GaIn₂Se₂Te in P3m1, trigonal by rVV10 → K0 28 GPa
MgInNO in Pmc21 by PBEsol → Voigt–Reuss–Hill shear modulus 43.45 GPa, Hill-averaged Young's modulus 116.2 GPa, polycrystalline Poisson's ratio ν (Hill average) 0.337, polycrystalline P-wave velocity 5.928 km s⁻¹, vt (polycrystal) 2.937 km s⁻¹
Sb2S3 in P21/c by HISS → theoretical band-gap energy 2.6 eV [expt.: Sb2S3 (Pnma): band gap 1.63 eV (300 K, direct)]
hexagonal CdTe, +3% equibiaxial strain in (112̄0), other strain components zero by Stillinger-Weber (force field) (remark: without LO-TO splitting) → top zone-centre optical mode 162 cm-1 [expt.: unstrained CdTe (F-43m): highest zone-centre phonon 141 cm⁻¹ (Raman scattering)]
Ca6MgCd3In2 in I4mm, on the lattice of Ca6MgCd3Al2 by LAK → DOS near EF (about ±0.4 eV) 0.520 states/eV per atom
Cs3Ag3P2 in R-3m by PBEsol → K0 24 GPa
MnNiSi₄ in P4/mmm, tetragonal by optB86b-vdW (remark: without LO-TO splitting) → top zone-centre optical mode 494 cm-1
ordered LaTa₀.₅Nb₀.₅S₄ in C2, monoclinic by MS1 → average electron effective mass 0.58 mₑ
Se₃Sr₂ in I4₁md, tetragonal by HISS+SOC → average electron effective mass 0.39 mₑ
orthorhombic Sb2Se3 in Pnma by MACE-MPA-0+D3(BJ) (machine-learned potential) (remark: without LO-TO splitting) → top zone-centre optical mode 203 cm-1 [expt.: highest zone-centre phonon 213.3 cm⁻¹ (orthorhombic Pbnm, single crystal, Raman spectroscopy)]
Ag₂InZn in R3m, rhombohedral by PBEsol → C13 55.80 GPa, C33 69.69 GPa, C44 7.61 GPa, directionally averaged bare plasma frequency 7.637 eV, ωp (basal plane) 7.856 eV, c-axis unscreened plasma energy 7.178 eV
Pt₅Ta in Cmmm, orthorhombic by EAM (force field) → lowest zone-centre optic mode frequency (negative when imaginary) 78.56 cm-1
BiFTe in P3m1, trigonal by DD-r2SCANH+SOC → theoretical band-gap energy 0.8 eV
Ni₃PdSi₈ in Pm3̄m, cubic by PET-OMAD-S (machine-learned potential) → atomic volume 14 Å³/atom
Au₃N in Pm3̄m, cubic by SCAN (remark: doubtful: it includes the strain energy of another functional's geometry) → formation energy from the elements 0.9 eV/atom
ordered Mg₀.₇₅Hg₀.₂₅S in P4̄3m, cubic by LDA → orientationally averaged effective hole mass (harmonic average) 0.521 mₑ, Voigt–Reuss–Hill shear modulus 16.62 GPa, Hill-averaged Young's modulus 45.81 GPa, C11 75.05 GPa, C12 56.64 GPa
CdPt₅ in P4/mmm, tetragonal by TPSS → DOS near EF (about ±0.2 eV) 1.265 states/eV per atom
Li₂LuS₃SeY in Pm, monoclinic by AM05 → atomic volume 20 Å³/atom
BeSeTeZn in P3m1, trigonal, pressurized to 1.5 GPa by PBEsol (remark: without LO-TO splitting) → top zone-centre optical mode 525 cm-1
O₆SbScSr₂ in C2/m, monoclinic by MACE-MPA-0 (machine-learned potential) → K0 143 GPa
ordered Hg₀.₅Zn₀.₅Te in R3m, rhombohedral by AFQMC → cohesive energy Ec 2.032 eV/atom
Fe₂NiPd₃ in C2/m, monoclinic by PBEsol → lowest zone-centre optic mode frequency (negative when imaginary) 108.6 cm-1
PbSr₂Te₄Zn in P2/m, monoclinic by r2SCAN+rVV10 (remark: doubtful: it includes the strain energy of another functional's geometry) → formation energy from the elements -1.1 eV/atom
Ca₂P₂SSr₂ in I4/mmm, tetragonal by LDA (VWN) (remark: doubtful) → average electron effective mass 0.14 mₑ